Simulation summary

FeCo<sub>2</sub>Ga (space group Fm-3m) / r²SCAN / length of lattice vector a 5.669 Å / density 8.877 g/cm³ / mean distance to the closest neighbouring atom 2.455 Å / average bond length from Ga to its 8 closest atoms 2.455 Å [measured: a = 5.737 Å]
LaPd2SbAs (space group P4/nmm) / PET-OMat-S (machine-learned potential) / heat of formation -0.93 eV atom⁻¹
CrTi2HfN4 (space group Cm) / PBEsol+DMFT / theoretical band gap 0.00 eV
TaCoNiAl (space group R-3m), 2 + 2 superlattice / PBEsol / D(E) averaged from about 0.4 eV below to about 0.4 eV above E<sub>F</sub> 0.757 states/eV per atom / near-E<sub>F</sub> spin polarization -1.60 % / arithmetic mean of the Voigt and Reuss shear moduli 65.03 GPa / Hill-averaged Young's modulus 177.2 GPa / maximum local spin moment 0.465 μB / Poisson's ratio ν<sub>H</sub> in the Hill approximation 0.362
MgZnC2N4 (space group R-3m), 1 + 1 superlattice / PBEsol / volume per atom 10.7 A^3/atom
ordered GaTe0.25Se0.25S0.5 (space group P3m1), 3 + 3 superlattice / GLLB-SC / directionally averaged hole effective mass (harmonic mean) 0.282 mₑ
Ca<sub>2</sub>PtRhSi<sub>2</sub> (space group P-4m2), 1 + 1 superlattice / optB88-vdW / D(E) averaged from about 0.4 eV below to about 0.4 eV above E<sub>F</sub> 0.572 states/eV per atom
scheelite-type strontium molybdate(VI) / r²SCAN / volume per atom 14.7 A^3/atom [measured: volume = 14.55 Å³/atom (diffraction)]